Crystal	Symmetry	System	Method	Remark	Volume per atom [A^3/atom]	experimental value
Rb2GaScO4 (rubidium gallium scandium oxide)	P2/m	-	HSE06	-	14	-
Hg7SeTe6	R3m	-	PET-OMAD-S (machine-learned potential)	-	34	-
GdSnC (gadolinium tin carbide)	P4/nmm	-	r²SCAN	-	22	-
CrMoAu10	C2/m	-	HISS	doubtful	18	-
ZrPdGe2 (zirconium palladium germanide)	P4/nmm	-	GGA-PBEsol	-	17	-
3R-silver aluminate	-	-0.8% biaxial strain in the (0001) plane	rVV10	-	11	unstrained AgAlO2 (P63/mmc): volume = 11.09 Å³/atom (diffraction)
Pd-Ni-Ag-Sn compound PdNi2AgSn2	Cmmm	+0.8% biaxial strain in the (100) plane	AM05	-	18	-
ordered Rb0.5Na0.5ZnBi	P-3m1	-	PET-OMat-S (machine-learned potential)	-	33	-
monoclinic indium monoselenide	C2/m	-	r2SCAN+D3(BJ)	-	27	-
zinc selenide	R3m	-	GGA-PBEsol	-	22	ZnSe (F-43m): volume = 22.55 Å³/atom (diffraction)
CsCl-type cobalt monosilicide	Pm-3m	-	LDA	-	10	-
AuInTe2 (gold indium telluride)	P1	-1.6% biaxial strain in the (001) plane	GGA-PBEsol	-	29	-